Calculated properties

r²SCAN+U+rVV10 predicts that Ca4FeO5 (No. 12) has a computed minimum direct energy gap of 2.92 eV. r²SCAN+rVV10 gives CsCoO2 (No. 227) a computed minimum direct energy gap of 0.95 eV. HSEsol predicts that CdIn2Se4 (I-42m) has a computed minimum direct energy gap of 1.60 eV, a D_calc of 5.57 g/cc and an energy relative to competing phases of -24 meV per atom. Measurements on CdIn2Se4 (P-42m) find a density of 5.54 g/cm³ (direct experimental density, not x-ray). Measurements on CdIn2Se4 (pseudocubic, P-42m) find a smallest direct gap of 1.72 eV (300 K, optical). HSE06 predicts that c-Zr3N4 (I-43d) has a computed minimum direct energy gap of 1.56 eV. Measurements on it find a band gap of 1.6 eV (cubic (c-Zr3N4)). r²SCAN+D4 gives NH2Se3Br2 (No. 2) a computed minimum direct energy gap of 1.75 eV. PBE predicts that Mn2Hf3Ta2O13 (No. 12) has a computed minimum direct energy gap of 1.88 eV. HSE06 predicts that CaTiN2 (No. 166) has a computed minimum direct energy gap of 2.06 eV. PBE predicts that CaBrCl (calcium bromide chloride) (No. 216) has a computed minimum direct energy gap of 4.92 eV. HSE06 gives K2PtTe (No. 63) a computed minimum direct energy gap of 1.01 eV. r²SCAN+rVV10 gives FeOBr (iron oxybromide) (No. 59) a computed minimum direct energy gap of 1.34 eV. r2SCAN predicts that KCuGaF6 (No. 99) has a computed minimum direct energy gap of 1.18 eV. r²SCAN+rVV10 predicts that Y2GeCl2 (No. 166) has a computed minimum direct energy gap of 0.75 eV. HSE06 gives Li5AsTe (No. 194) a computed minimum direct energy gap of 2.95 eV. HSE06 gives Cs2Ta3I5Cl4 (No. 12) a computed minimum direct energy gap of 1.91 eV and a computed Eg (with SOC) of 1.78 eV. HSE06 gives CsNaThF6 (F-43m) a computed minimum direct energy gap of 8.95 eV, a D_calc of 4.27 g/cc and an energy relative to competing phases of 69 meV per atom. HSE06 predicts that Ba6Bi2AsN (No. 225) has a computed minimum direct energy gap of 0.80 eV. HSE06 predicts that NaYCl4 (Imma) has a computed minimum direct energy gap of 5.73 eV. HSE06 gives Rb2AgTaTe4 (No. 70) a computed minimum direct energy gap of 2.16 eV. HSE06 gives PbAuF3 (No. 139) a computed minimum direct energy gap of 2.49 eV, a D_calc of 8.54 g/cc and an energy relative to competing phases of 53 meV per atom. r²SCAN+rVV10 predicts that Cd3Si8P8Br6 (No. 149) has a computed minimum direct energy gap of 1.57 eV. HSE06 predicts that AgSi2P3 (No. 44) has a computed minimum direct energy gap of 0.35 eV. r2SCAN gives CaAlRuO5 (No. 15) a computed minimum direct energy gap of 1.20 eV. HSE06+D3 predicts that CaThN2 (No. 141) has a computed minimum direct energy gap of 1.82 eV, a D_calc of 7.76 g/cc and an energy relative to competing phases of -190 meV per atom. r2SCAN gives CsSnI3 (cesium tin iodide) (No. 12) a computed minimum direct energy gap of 2.69 eV. r²SCAN0 gives Mg2BeF6 (No. 149) a computed minimum direct energy gap of 11.55 eV, a D_calc of 3.39 g/cc and an energy relative to competing phases of 129 meV per atom. HSE06 gives KBrO3 (potassium bromate) (No. 160) a computed minimum direct energy gap of 5.19 eV. r²SCANh gives BaHf(BO3)2 (No. 166) a computed minimum direct energy gap of 5.84 eV and a D_calc of 5.57 g/cc. r2SCAN gives FeGa3 (iron trigallide) (No. 136) a computed minimum direct energy gap of 0.89 eV. HSE06 gives LiBa2InS4 (No. 82) a computed minimum direct energy gap of 3.31 eV. Experimentally, LiBa2InS4 (P21/c) has a band gap of 3.05 eV (diffuse reflectance). HSE06 predicts that Na4HgP2 (No. 166) has a computed minimum direct energy gap of 1.82 eV. HSE06+D3 predicts that CrVO4 (chromium vanadate) (No. 9) has a computed minimum direct energy gap of 2.49 eV and a D_calc of 4.71 g/cc. PBE predicts that Li2Pt (No. 225) has a computed minimum direct energy gap of 0.38 eV.